{"compound": "HfNiSi2", "space_group": "P4/nmm, #129", "system": "Pt replacing Ni (Pt_Ni), 1 in 8", "method": "DFT (r2SCAN)", "cell parameter a [angstrom]": 3.680, "c-axis lattice parameter [angstrom]": 8.831, "mean dopant-site bond length (CN = 12) [angstrom]": 2.660, "ΔV_atom/V_atom [%]": 1.228}
{"compound": "CrCoP", "space_group": "Pnma, #62", "method": "DFT (PBEsol)", "cell parameter a [angstrom]": 5.618, "b [angstrom]": 3.484, "c-axis lattice parameter [angstrom]": 6.562, "mass per unit volume [g cm⁻³]": 7.337, "mean NN distance [angstrom]": 2.218, "minimum nearest-neighbour distance [angstrom]": 2.160, "experiment": "a = 5.765, b = 3.552, c = 6.682 Å (cell quoted from ICSD 622489, on the paper's own axes)"}
{"compound": "pyrite-type CdO2", "system": "F replacing O (F_O), 1 in 16", "method": "DFT (r2SCAN)", "cell parameter a [angstrom]": 5.345, "average nearest-neighbor distance at the doped site [angstrom]": 2.206, "ΔV_atom/V_atom [%]": 0.789}
{"compound": "ScPtGaAl", "space_group": "Cmc21, #36", "system": "Cd replacing Al (Cd_Al), 1 in 8", "method": "DFT (r2SCAN)", "cell parameter a [angstrom]": 4.199, "b [angstrom]": 9.757, "c-axis lattice parameter [angstrom]": 6.727, "mean dopant-site bond length (CN = 12) [angstrom]": 2.972, "ΔV_atom/V_atom [%]": 1.121}
{"compound": "Fe3Co2Pt3Ni4", "space_group": "Pm, #6", "method": "DFT (PBEsol)", "cell parameter a [angstrom]": 5.160, "b [angstrom]": 3.602, "c-axis lattice parameter [angstrom]": 8.134}
{"compound": "WMoS3Se", "space_group": "Pm", "method": "rev-vdW-DF2", "cell parameter a [angstrom]": 5.546, "b [angstrom]": 3.207, "c-axis lattice parameter [angstrom]": 6.519, "mass per unit volume [g cm⁻³]": 6.792, "mean NN distance [angstrom]": 2.431, "interaxial angle β in the conventional cell [degrees]": 106.4}
{"compound": "YMo2Si2C", "space_group": "P4/mmm, #123", "method": "DFT (r2SCAN)", "cell parameter a [angstrom]": 4.202, "c-axis lattice parameter [angstrom]": 5.289}
{"compound": "NaBaGaF6", "space_group": "P312", "method": "hybrid DFT (HSE06)", "cell parameter a [angstrom]": 5.590, "c-axis lattice parameter [angstrom]": 5.391}
{"compound": "ordered In0.5Ga0.125Al0.375N", "space_group": "P3m1, #156", "system": "Sn replacing Al (Sn_Al) (site 3 of 3), 1 in 9", "method": "DFT (r2SCAN)", "cell parameter a [angstrom]": 3.346, "c-axis lattice parameter [angstrom]": 21.99, "mean dopant-site bond length (CN = 4) [angstrom]": 2.132, "ΔV_atom/V_atom [%]": 1.844}
{"compound": "Ca2Mn2O2SSe", "space_group": "P1, #1", "method": "hybrid DFT (HSE06)", "cell parameter a [angstrom]": 5.883, "b [angstrom]": 7.062, "c-axis lattice parameter [angstrom]": 7.651}
{"compound": "V5Cu", "space_group": "C2/m", "method": "DFT (r2SCAN)", "cell parameter a [angstrom]": 4.283, "b [angstrom]": 12.02, "c-axis lattice parameter [angstrom]": 3.022}
{"compound": "Y4Ir2Pd", "space_group": "R-3m, #166", "system": "Zr replacing Y (Zr_Y) (7-fold site), 1 in 16", "method": "DFT (r2SCAN)", "cell parameter a [angstrom]": 4.816, "c-axis lattice parameter [angstrom]": 23.65, "mean dopant-site bond length (CN = 7) [angstrom]": 2.858, "ΔV_atom/V_atom [%]": -0.765}
{"compound": "LaCu7O12", "space_group": "Im-3", "method": "DFT (r2SCAN)", "cell parameter a [angstrom]": 7.289}
{"compound": "MgCr5Se8", "space_group": "I-4m2", "method": "DFT (PBEsol)", "cell parameter a [angstrom]": 7.445, "c-axis lattice parameter [angstrom]": 10.52}
{"compound": "ScGe", "space_group": "Pnma, #62", "method": "DFT (r2SCAN)", "cell parameter a [angstrom]": 7.484, "b [angstrom]": 3.750, "c-axis lattice parameter [angstrom]": 5.426}
{"compound": "TaRu3Ni3Al5", "space_group": "P4mm", "system": "Fe substituting for Ru (next to 8 Al, 1 Ni and 5 Ru), 1 in 12", "method": "DFT (PBEsol)", "cell parameter a [angstrom]": 2.988, "c-axis lattice parameter [angstrom]": 17.31, "mean dopant-site bond length (CN = 14) [angstrom]": 2.701, "ΔV_atom/V_atom [%]": -0.637}
{"compound": "MoCu5", "space_group": "P4/mmm", "method": "DFT (r2SCAN)", "cell parameter a [angstrom]": 2.557, "c-axis lattice parameter [angstrom]": 11.16}
{"compound": "In3GaSe4", "space_group": "P1", "method": "r²SCAN+D3(BJ)", "cell parameter a [angstrom]": 3.948, "b [angstrom]": 6.855, "c-axis lattice parameter [angstrom]": 17.22}
{"compound": "RbAlS2", "space_group": "Ama2", "system": "P substituting for S (5-fold site), 1 in 16", "method": "hybrid DFT (HSE06)", "cell parameter a [angstrom]": 5.824, "b [angstrom]": 12.53, "c-axis lattice parameter [angstrom]": 7.169, "mean dopant-site bond length (CN = 2) [angstrom]": 2.365, "ΔV_atom/V_atom [%]": 0.636}
{"compound": "CoPt9Sn2", "space_group": "P4/mmm, #123", "system": "Al replacing Sn (Al_Sn), 1 in 4", "method": "DFT (PBEsol)", "remark": "not the ground state", "cell parameter a [angstrom]": 3.929, "c-axis lattice parameter [angstrom]": 11.81, "mean dopant-site bond length (CN = 12) [angstrom]": 2.771, "ΔV_atom/V_atom [%]": -1.606}
{"compound": "Cd3Zn3S4Te2", "space_group": "Cm, #8", "method": "hybrid DFT (HSE06)", "cell parameter a [angstrom]": 15.40, "b [angstrom]": 4.157, "c-axis lattice parameter [angstrom]": 9.957}
{"compound": "Sr2Bi2O2S3", "space_group": "C2/m, #12", "method": "hybrid DFT (HSE06)", "cell parameter a [angstrom]": 13.14, "b [angstrom]": 3.975, "c-axis lattice parameter [angstrom]": 9.561, "mass per unit volume [g cm⁻³]": 5.818, "mean NN distance [angstrom]": 2.393, "interaxial angle β in the conventional cell [degrees]": 124.5}
{"compound": "Sn3S4Se2", "space_group": "C2/m, #12", "method": "r²SCAN+D3(BJ)", "cell parameter a [angstrom]": 19.29, "b [angstrom]": 3.717, "c-axis lattice parameter [angstrom]": 6.071, "mass per unit volume [g cm⁻³]": 4.902, "mean NN distance [angstrom]": 2.596, "interaxial angle β in the conventional cell [degrees]": 90.45}
{"compound": "Al2PBi", "space_group": "I-42d, #122", "method": "DFT (r2SCAN)", "cell parameter a [angstrom]": 5.923, "c-axis lattice parameter [angstrom]": 11.67}